First-principles data

L12 PtPd₃; PBEsol+DMFT; largest lasting moment of a d shell in the paramagnet: 0.091 μB; largest instantaneous moment of a d shell: 0.743 μB; mass enhancement of the quasiparticles: 1.119
PdAu2Zn (I-4m2); PBEsol+DMFT; computed band gap: 0.0 eV
NiAg₃ (Pm3̄m); GGA-PBEsol; volume: 15 Å³/atom
Mg₂V₂O₇ (P1̄), ε_[100] = +0.8%, uniaxial; MACE-MPA-0 (machine-learned potential); volume: 13 Å³/atom; vs experimental value: unstrained Mg2V2O7 (P-1): volume = 12.13 Å³/atom (diffraction)
CdAlPSe (R3m); r²SCAN; volume: 24 Å³/atom
CsLiZnTe₂ (P3m1); DFT-LDA; mean electron effective mass: 0.12 m_e
Ga₂AlP₂As (I4̄m2), (001)-plane biaxial strain: -0.75%; GGA-PBEsol; volume: 21 Å³/atom
BaCa₃Ge₈ (R32), ε_[0001] = -1.5%, uniaxial; DFT-LDA; volume: 23 Å³/atom
NaLi₃B₂F₁₀ (C2/m), +1% biaxial strain parallel to (001), zero out-of-plane strain; HSE (remark: without LO-TO splitting); highest zone-center phonon frequency: 1110 cm-1
CsLiHgTe2 (I-4m2); GGA-PBEsol; elastic Debye temperature: 144.8 K
Al₅Bi₃Se₃ (Pmm2); HSE12s+SOC; hole mass (harmonic mean over directions): 0.124 m_e
RbAgH₂Cl₄ (I222); HSE; computed band gap: 4.8 eV
HfAl₂Si (I4̄m2); TPSS; formation energy: -0.4 eV/atom
ZnGa2Se4 (P-42m), on the lattice of ZnIn2Se4; HSE; computed smallest direct gap: 1.553 eV; vs experimental value: unstrained ZnGa2Se4 (defective stannite, I-42m): band gap = 2.44 eV (single crystal, 0 K, temperature-dependent optical absorption)
Cs₂TaOCl₅ (I4mm); DFT-LDA; mean electron effective mass: 1.56 m_e
Ru₅Ag₃ (Amm2); GGA-PBEsol; phonon-limited resistivity at 300 K: 72 μΩ cm